Calculated properties

compound	symmetry	case	theory	result	observed
vanadium dioxyfluoride (VO2F)	P21/m, monoclinic	-	r²SCAN+rVV10	mean atomic volume 11.8 A^3/atom	-
digenite (Cu9S5)	-	-	r²SCAN+rVV10	ΔHf -0.17 eV/atom	-
calcium magnesium nitride (CaMg2N2)	P-3m1, trigonal	-	HSE	theoretical bandgap energy 3.28 eV	band gap 3.25 eV (powder, optical reflectance)
TaNbH6As4O18	P1, triclinic	-	r²SCAN, static, by perturbation theory	static powder SHG coefficient 2.66 pm/V; static SHG coefficient d for parallel polarizations in the optimal direction 3.53 pm/V	-
KTl2	Fd-3m, cubic	-	r²SCAN, for the best-conducting or the mean polarisation	energy ħω_pl of the lowest plasma resonance (highest-conductivity or mean polarisation) 3.43 eV	-
Tc2SeS3	P-1, triclinic	-	r²SCAN	mean atomic volume 19.9 A^3/atom	-
PtAl5	I4/mcm, tetragonal	-	GGA-PBEsol	phonon-limited resistivity along the most conductive direction at 300 K 7.92 μΩ-cm; resistivity anisotropy ρ_max/ρ_min 3.47; resistivity due to phonon scattering at 77 K, calculated with Ziman's formula 1.76 μΩ-cm; temperature coefficient of the phonon-limited resistivity at 300 K 0.39 % per K; electron mean free time in the Drude model at 300 K 18.2 fs; DFT-PBEsol intraband plasma frequency 4.22 eV	-
MgIn2Se4	R-3m	-	r²SCAN	theoretical density 4.83 g cm⁻³; decomposition energy (negative if stable) -15 meV atom⁻¹; cohesive energy 3.30 eV/atom	-
Rb6Cd8O11	P21/c, monoclinic	-	HSE	theoretical minimum direct band gap 2.03 eV	-
Y2AlGe2	P4/mbm, tetragonal	-	r²SCAN	photon-energy span of the hyperbolic band 0.00 eV; CIE L* 79; smallest principal value of ħω_p 3.03 eV; plasmonic quality factor −ε1/ε2 at 633 nm 0.00	-
RbAuTe	Pmma, orthorhombic	-	r²SCAN	theoretical bandgap energy 1.29 eV	-
PbPtF8	R-3, rhombohedral	spin-paired calculation	r²SCAN+rVV10	ΔHf -1.75 eV/atom	-
Zr3Nb2Si3C	Ama2, orthorhombic	-	r²SCAN	ΔHf -0.86 eV/atom	-
Zr2BC2	I4/mmm, tetragonal	-	r²SCAN	theoretical density 5.99 g cm⁻³; decomposition energy (negative if stable) 204 meV atom⁻¹; cohesive energy 7.28 eV/atom; electronic density of states at the Fermi level N(EF) 0.37 per eV per atom	-
NaSnP	P63mc	-	r²SCAN+rVV10	theoretical density 3.70 g cm⁻³; decomposition energy (negative if stable) 35 meV atom⁻¹; cohesive energy 3.07 eV/atom	-
NaBa	Pm-3m, cubic	-	GGA-PBE	ΔHf 0.01 eV/atom	-